AlAcF$_6$ [R$\bar{3}$, No. 148] | HSE06 | theoretical least direct gap 10.02 eV
In$_3$CdAs$_3$Te [R3m, No. 160] | HSE06 | theoretical least direct gap 0.50 eV | theoretical band gap with spin-orbit coupling 0.33 eV
CdZn2O3 [Cmc21] | HSE06 | theoretical least direct gap 1.86 eV | theoretical band gap with spin-orbit coupling 1.85 eV
AlCu$_2$BTe$_4$ [I$\bar{4}$, No. 82] | HSE06 | theoretical least direct gap 2.16 eV | theoretical band gap with spin-orbit coupling 1.78 eV | density 5.69 g/cm³ | energy above competing phases 74 meV/atom
La2InAlO6 [Cmc21] | HSE06 | theoretical least direct gap 4.11 eV
CsSbSe2 [C2/c] | r2SCAN | theoretical least direct gap 1.89 eV | theoretical band gap with spin-orbit coupling 1.81 eV
TeS [P3$_1$21, No. 152] | HSE06 | theoretical least direct gap 1.46 eV | theoretical band gap with spin-orbit coupling 1.19 eV
Ba$_2$Na$_2$KH$_5$Br$_2$ [I4/mmm, No. 139] | HSEsol | theoretical least direct gap 4.24 eV | density 3.43 g/cm³ | energy above competing phases 49 meV/atom
SnP$_2$S$_6$ [R3, No. 146] | HSE06+D3 | theoretical least direct gap 2.44 eV | theoretical band gap with spin-orbit coupling 2.30 eV | density 3.20 g/cm³ | energy above competing phases -44 meV/atom [experiment: band gap = 2.3 eV (layered rhombohedral R3, single crystal, UV-Vis-NIR transmission)]
SrBe4O5 [C2] | HSE06 | theoretical least direct gap 6.19 eV
Al$_4$Ni$_3$O$_9$ [Cm, No. 8] | HSE06 | theoretical least direct gap 4.87 eV
AgThRbPo$_3$ [Cmcm, No. 63] | HSE06 | theoretical least direct gap 1.58 eV | theoretical band gap with spin-orbit coupling 0.86 eV
TaOI2 [Pmmn] | HSE06 | theoretical least direct gap 1.91 eV | density 6.25 g/cm³
AuAgF$_4$ [Cmc2$_1$, No. 36] | HSE06 | theoretical least direct gap 2.83 eV | theoretical band gap with spin-orbit coupling 2.75 eV
MgZn3TeS3 [Cmc21] | HSE06 | theoretical least direct gap 2.99 eV | theoretical band gap with spin-orbit coupling 2.88 eV
ordered SrTe$_{0.2}$Se$_{0.8}$ [R$\bar{3}$m, No. 166] | HSE06 | theoretical least direct gap 3.11 eV | theoretical band gap with spin-orbit coupling 2.22 eV